Formula & Symmetry & System & experiment & Theory & Remark & Result \\
\hline
Pd2NiSi4 & R-3m & - & - & r2SCAN & - & density of states within about 0.2 eV of the Fermi energy 0.323 states/eV per atom \\
C$_3$NNb$_2$V$_2$ & R$\bar{3}$m & - & - & HSE06 & - & volume per atom 10 A^3/atom \\
CsGd$_4$O$_8$Rb$_3$ & R$\bar{3}$m & - & - & PBEsol & - & mass density 6.743 g/cc; average nearest-neighbor distance ⟨d$_{NN}$⟩ 2.485 Å; lattice parameter a 7.054 Å; lattice constant c 19.65 Å; average of the 3 shortest interatomic distances from the O site 2.338 Å \\
Mo$_2$Zr$_5$ & I4/mmm & - & - & PET-OMat-S (machine-learned potential) & - & G$_{VRH}$ 42.54 GPa; Young's modulus E in the Hill approximation 112.7 GPa; C$_{11}$ 192.2 GPa; C$_{12}$ 74.00 GPa; C$_{13}$ 76.83 GPa; C$_{33}$ 136.7 GPa \\
As$_3$Co$_{10}$Mg$_2$P & C2 & - & - & PBEsol & - & mean radius of the first coordination shell around the cobalt site 2.455 Å \\
AsGa$_2$Sb & Pmn2$_1$ & - & GaAs0.5Sb0.5 (alloy, F-43m): band gap = 0.81 eV & M11 & doubtful: a label or description may not fit the structure that was computed & calculated E$_g$ 4.0 eV \\
AuGe$_4$K$_3$ & Pmmn & - & - & HSE06 & - & calculated E$_g$ 1.3 eV \\
CdS$_3$Te$_2$Zn$_4$ & Imm2 & - & - & PBEsol & - & CBM effective mass 0.11 m_e \\
Ga$_5$IrU & P4/mmm & +1.5% uniaxial deformation along [100] & - & HSE12+SOC & - & density of states within about 0.2 eV of the Fermi energy 0.348 states/eV per atom \\
AgCuK$_2$Te$_2$ & P$\bar{6}$m2 & - & - & SevenNet-0 (machine-learned potential) & - & E$_f$ -0.6 eV atom⁻¹ \\
NdBiSbO4Br & I4/mmm & on the lattice of NdBiSbO4I & - & HSE06 & - & net magnetic moment μ 0.4 μB/atom \\
AuCa$_4$Cu$_3$ & Pmm2 & - & - & LDA & - & density of states within about 0.2 eV of the Fermi energy 0.535 states/eV per atom \\
AgAuP$_4$Si$_4$ & P2/c & - & - & PET-OMat-S (machine-learned potential) & - & E$_f$ 0.1 eV atom⁻¹ \\
HfTaW$_2$ & Fm$\bar{3}$m & - & - & SCAN & - & density of states within about 0.2 eV of the Fermi energy 1.117 states/eV per atom; mean Fermi speed 5.752 10⁵ m/s \\
HfO$_8$Sb$_2$Sr & P$\bar{3}$m1 & - & - & PBEsol & - & median of the energy distribution of optical transitions 7.520 eV \\
CrHfN$_2$W$_2$ & P4mm & - & - & LDA & - & density of states within about 0.2 eV of the Fermi energy 0.355 states/eV per atom \\
C10H14FeN4O12 & P-1 & at 2 GPa & - & B1WC & - & net magnetic moment μ 0.1 μB/atom \\
PbVO3 & P4/mmm & - & - & r2SCAN & - & Debye temperature derived from elastic moduli 493.9 K \\
Mg$_3$O$_7$SnZn$_3$ & R3m & - & - & r2SCAN & - & volume per atom 13 A^3/atom \\
CsTl2NbS4 & I-42m & - & - & PBEsol & - & volume per atom 30 A^3/atom \\
AlSbSe & P2$_1$/m & - & - & r²SCAN+D3(BJ) & - & orientationally averaged effective hole mass (harmonic average) 0.968 m_e \\
Ni & Im$\bar{3}$m & - & Ni (Fm-3m): ordered moment = 0.6 μB (for Ni, reduced to saturation at 0 K) & LDA & - & density of states within about 0.2 eV of the Fermi energy 1.855 states/eV per atom; mean Fermi speed 2.898 10⁵ m/s; maximum atom-resolved spin moment 0.000 Bohr magnetons \\
GeMgO$_2$ & I4mm & - & - & MACE-MPA-0+D3(BJ) (machine-learned potential) & without LO-TO splitting & ω$_{max}$(Γ) 578 cm-1 \\
C12H16Cl2AuN4O2 & P-1 & - & - & HSE06+D3(BJ) & doubtful: a missing or small moment may come from starting with too little spin, or none & density of states within about 0.4 eV of the Fermi energy 0.066 states/eV per atom \\